{"formula": "matlockite-type SrFCl", "xc": "PBE0@PBE", "computed bandgap [eV]": 8.12}
{"formula": "ordered Sc0.5In0.5N", "sg": "R-3m", "case": "strained +1.8% in shear between [0001] and [1-100]", "xc": "GGA-PBE", "average electron effective mass [m0]": 0.70}
{"formula": "bismuth oxysulfide", "sg": "P-3m1", "xc": "GGA-PBEsol", "computed bandgap [eV]": 1.63}
{"formula": "Hf2Ge (hafnium germanide)", "sg": "I4/mcm", "case": "at 3 gigapascals", "xc": "GGA-PBEsol", "volume change [%]": -2.009}
{"formula": "Na2O", "sg": "Fm-3m", "expt.": "volume = 14.25 Å³/atom (diffraction)", "xc": "PET-OMAD-S (machine-learned potential)", "average volume per atom [Å³/atom]": 14.2}
{"formula": "intermetallic NbMo", "sg": "Cmme", "xc": "PET-MAD-S 1.6 (machine-learned potential)", "ΔHf [eV atom⁻¹]": -0.04}
{"formula": "YAlN2", "sg": "P3m1", "case": "+1.5% biaxial strain in the (0001) plane", "xc": "GGA-PBEsol", "lattice strain perpendicular to the (0001) planes [%]": -1.752}
{"formula": "zinc-blende CdSe", "sg": "F-43m", "case": "-1% biaxial strain in the (001) plane", "expt.": "CdSe (F-43m): electron mass = 0.119 m_e (film, doped, 10.5 nm, 4.2 K, cyclotron resonance)", "xc": "GGA-PBE", "average electron effective mass [m0]": 0.06}
{"formula": "CaZn3O4 (calcium zinc oxide)", "sg": "P-43m", "xc": "SevenNet-l3i5 (machine-learned potential)", "remark": "without LO-TO splitting", "top zone-centre optical mode [cm⁻¹]": 486}
{"formula": "ordered Ba0.75Sr0.25", "sg": "Fm-3m", "xc": "PET-OMAD-S (machine-learned potential)", "compression modulus [GPa]": 9}
{"formula": "zinc blende gallium(III) phosphide", "sg": "F-43m", "case": "under biaxial strain of +0.8% in the (001) plane", "expt.": "unstrained GaP (F-43m): electron mass = 0.35 m_e (298 K)", "xc": "GGA-PBE", "average electron effective mass [m0]": 0.10}
{"formula": "intermetallic Pt2CuAl", "sg": "P4/mmm", "xc": "r²SCAN", "electronic density of states near the Fermi level (within about 0.2 eV) [states/eV per atom]": 0.183}